Crystal, Symmetry, Case, Theory, Result, experiment
Ca2VO4F, "P2_1/c, No. 14", -, r2SCAN meta-GGA, E_f -3.32 eV atom⁻¹, -
ScInHfS5, "I4_1/amd, No. 141", -, r²SCAN+rVV10, E_f -1.58 eV atom⁻¹, -
NiScRhO5, "P2_1/c, No. 14", -, r²SCAN+U, E_f -1.83 eV atom⁻¹, -
CuO, "P4_2/m, No. 84", -, "r²SCAN+U, at 300 K with vibrations", mean atomic volume at T = 300 K including lattice vibrations from r2SCAN with a Hubbard U correction 10.15 Å³ per atom, CuO (C2/c): volume 10.13 Å³/atom (diffraction)
Ta3Al3Bi4, "P6/mmm, No. 191", -, r²SCAN+rVV10, volumetric mass density 9.58 g/cm3; cohesive energy Ec 4.37 eV atom⁻¹; N(EF) 0.28 per eV per atom, -
BaMgVF6, "C2, No. 5", -, r²SCAN+U, total magnetic moment per atom 0.00 Bohr magnetons per atom, -
InTiO3, "P-31m, No. 162", -, r²SCAN+U, theoretical direct gap Eg^dir 3.18 eV, -
SrCoMnN2, P42/mmc, -, r2SCAN meta-GGA, theoretical VBM–CBM gap 0.00 eV, -
MoO2Cl (20-1) surface, "Cm, No. 8", -, r²SCAN+rVV10, surface formation energy 0.19 J/m2, -
Cs5Ni2Fe3O10, I-42d, -, the RPA on the spins' coupling (on r²SCAN+U's orbitals), RPA energy difference ΔE = E(AFM) − E(FM) -368 meV per magnetic atom, -
Sr4Nb3O10, "I4/mmm, No. 139", -, r2SCAN meta-GGA, total magnetic moment per atom 0.00 Bohr magnetons per atom, -
PbTiO4, "P4/nbm, No. 125", -, r²SCAN+rVV10, average volume per atom 10.8 Å³ per atom, -
BaMgCo4P4, "P4/mmm, No. 123", -, r²SCAN+rVV10, average volume per atom 15.1 Å³ per atom, -
Mn3Ir4Ge, R-3m, -, r2SCAN meta-GGA, E_f -0.31 eV atom⁻¹, -
Ag2RhHfO5, "P2_1, No. 4", -, r2SCAN meta-GGA, total magnetic moment per atom 0.00 Bohr magnetons per atom, -
rutile RuO2 (110) surface, -, -, DFT (PBEsol), electron work function 5.35 eV, RuO2 (P42/mnm): work function 5 eV
NaLiO2, "Cmme, No. 67", -, r2SCAN meta-GGA, total magnetic moment per atom 0.00 Bohr magnetons per atom, -
SrBC2, "Pnma, No. 62", -, r²SCAN+rVV10, bulk elastic modulus 99 GPa, -
IrOF4, P-1, -, r2SCAN meta-GGA, E_f -1.41 eV atom⁻¹, -
ScAlSe3, P21/m, no spin, r²SCAN+rVV10, E_f -1.47 eV atom⁻¹, -
Cr5C2Se, "Cmmm, No. 65", -, r2SCAN meta-GGA, volumetric mass density 5.77 g/cm3; decomposition energy ΔEd (compound minus competing phases) 211 meV/atom; cohesive energy Ec 4.37 eV atom⁻¹; N(EF) 0.27 per eV per atom, -
LiGdCl2, "P6_3/mmc, No. 194", -, r2SCAN meta-GGA, total magnetic moment per atom 0.00 Bohr magnetons per atom, -
Ca3TiOS4, Cm, -, r2SCAN meta-GGA, E_f -2.36 eV atom⁻¹, -
Ga4Si, "P2/c, No. 13", -, r2SCAN meta-GGA, volumetric mass density 5.20 g/cm3; cohesive energy Ec 3.17 eV atom⁻¹; N(EF) 0.151 per eV per atom, -